Task: estimate the DFT-PBEsol result for ordered MgSn0.5Ge0.5N2 (space group Pc, No. 7).
Answer: effective mass of electrons 0.20 m0

Q: What does DFT-PBEsol give for a sheet of MoSSe (-1.5% biaxial strain in its plane)?
A: The electron affinity is 3.90 eV.

Q: What does PET-OMat-S (machine-learned potential) give for ordered FeTe0.5Se0.5 (space group R-3m, No. 166) (remark: without LO-TO splitting)?
A: The highest-frequency Γ mode without LO–TO splitting is 251 cm⁻¹.

Q: What does DFT (r2SCAN) give for V4CN3 (space group P3m1, No. 156) (under 1.5 GPa pressure)?
A: The average volume per atom is 10.7 Å³ per atom.

Q: What does DFT-PBE give for ordered PbGe0.5Sn0.5 (space group Pmm2, No. 25)?
A: The average volume per atom is 36.5 Å³ per atom.

Q: What does DFT-PBE give for Ga2BAs3 (space group Imm2, No. 44) (-1% isotropic strain within the (010) plane)?
A: The unit-cell edge length a is 3.782 Å, the unit cell dimension b is 11.58 Å, the lattice constant c is 5.458 Å, the mass density is 5.212 g/cc, the mean nearest-neighbour distance is 2.226 Å and the minimum first-shell distance around As is 2.091 Å.

Q: What does HSE06@PBE give for MgZn2O3 (space group Cm, No. 8) (-1.2% isotropic strain within the (100) plane)?
A: The computed lowest direct band-gap energy E_dir is 3.391 eV.
When MgZn2O3 (alloy, P63mc) is measured, the band gap is 3.99 eV (film, optical transmission).

Task: estimate the hybrid DFT (HSE06) result for AgCuO (space group Cmme, No. 67).
Answer: computed energy gap 1.57 eV

Q: What does DFT-PBEsol give for 2H-GaSb (-1% strain applied along the [11-20] axis)?
A: The elastic strain energy is 0.783 meV per atom and the σ (uniaxial, tension positive) is -0.849 GPa.

Q: What does DFT-PBEsol give for a sheet of HfZr2Se5Te?
A: The unit-cell edge length a is 3.735 Å, the unit cell dimension b is 19.52 Å, the mean nearest-neighbour distance is 2.677 Å and the thickness d from the bottommost to the topmost atom is 3.472 Å.

Q: What does PET-OMAD-S (machine-learned potential) give for Ta4VC5 (space group R-3m, No. 166)?
A: The minimum optical phonon frequency ω_min at the Γ point (imaginary modes negative) is 81.72 cm⁻¹.

Task: estimate the DFT-PBEsol result for B1 ScN.
Answer: average volume per atom 11.2 Å³ per atom
Experimentally, ScN (Fm-3m) has a volume of 11.39 Å³/atom (diffraction).

Task: estimate the vdW-DF-cx result for Ru3Rh2Al5 (space group P4/mmm) (-1% biaxial strain in the (100) plane) (remark: doubtful: the k-mesh, or the interpolation on it, may be too coarse).
Answer: DOS at the Fermi level 0.570 states/eV per atom

Q: What does DFT (LDA) give for ordered AlP0.5As0.5 (space group P-4m2, No. 115) (sheared by +5.4% between the [100] and [001] axes)?
A: The minimum optical phonon frequency ω_min at the Γ point (imaginary modes negative) is 118.7 cm⁻¹.

Q: What does CHGNet 0.3.0 (machine-learned potential) give for Te2MoO9 (space group Cmmm, No. 65) (remark: without LO-TO splitting)?
A: The highest-frequency Γ mode without LO–TO splitting is 892 cm⁻¹.

Task: estimate the DFT-PBEsol result for HfSiTe (space group P4/nmm, No. 129).
Answer: average volume per atom 20.9 Å³ per atom
Measurements on it find a volume of 21.84 Å³/atom (diffraction).

Task: estimate the TPSS result for NiAg (space group P-6m2, No. 187) (remark: doubtful).
Answer: total magnetic moment per atom 0.14 μB per atom

Task: estimate the DFT-PBEsol result for Pt3Mg3SnSb (space group Pmm2, No. 25).
Answer: average volume per atom 18.0 Å³ per atom

Q: What does DFT-PBEsol give for Cd4Mg4Te7Se (space group P3m1)?
A: The E_form is -0.62 eV per atom.

Task: estimate the PW91 result for B2 CoGa.
Answer: E_form -0.27 eV per atom
Experiment gives it a formation enthalpy of -71 kJ/mol, or -0.37 eV/atom (B2).

Task: estimate the PET-OMAD-S+D3(BJ) (machine-learned potential) result for GaAl6SbAs6 (space group Imm2, No. 44).
Answer: B_0 69 GPa

Task: estimate the PET-OMAD-S (machine-learned potential) result for L12 Ni3Ge (under 6 GPa pressure).
Answer: minimum optical phonon frequency ω_min at the Γ point (imaginary modes negative) 182.6 cm⁻¹

Task: estimate the DFT-PBE result for CrB-type CaSi (space group Cmcm).
Answer: average volume per atom 23.8 Å³ per atom
Measurements on CaSi (Cmcm) find a volume of 24.22 Å³/atom (diffraction).

Q: What does DFT (r2SCAN) give for KYPt2As2 (space group Pmm2, No. 25)?
A: The average DOS within approximately ±0.2 eV of the Fermi level is 0.454 states/eV per atom.

Q: What does LDA+U give for KLaHf2O6 (space group Fm-3m, No. 225)?
A: The B_0 is 190 GPa.

Task: estimate the B3LYP result for Hg3SeTe2 (space group I-4m2, No. 119).
Answer: computed lowest direct band-gap energy E_dir 0.244 eV

Q: What does rigid-ion Morse (force field) give for ordered Mg0.5Zn0.5TiO3 (space group C2/c, No. 15) (remark: doubtful: it relaxed to a cell whose proportions differ from the given one's by over 8%; without LO-TO splitting)?
A: The highest-frequency Γ mode without LO–TO splitting is 932 cm⁻¹.

Task: estimate the DFT (r2SCAN) result for ordered Cd0.5Hg0.5S0.5Se0.5 (space group P3m1, No. 156).
Answer: minimum optical phonon frequency ω_min at the Γ point (imaginary modes negative) 25.49 cm⁻¹

Task: estimate the DFT-PBEsol result for MnFe (space group P4/mmm, No. 123) (+0.8% strain applied along the [001] axis) (remark: doubtful).
Answer: average volume per atom 10.1 Å³ per atom

Task: estimate the PET-OMAD-S (machine-learned potential) result for LiPd (space group P-6m2, No. 187).
Answer: average volume per atom 13.5 Å³ per atom
Experimentally, LiPd (P-6m2) has a volume of 13.70 Å³/atom (diffraction).

Q: What does PBE+U give for Cr2P2VO8 (space group P21/c, No. 14)?
A: The highest spin magnetic moment among all atomic sites is 3.750 Bohr magnetons.

Task: estimate the PBE+D3(BJ) result for ScTaAs2Cl2 (space group P2/m).
Answer: E_form -0.77 eV per atom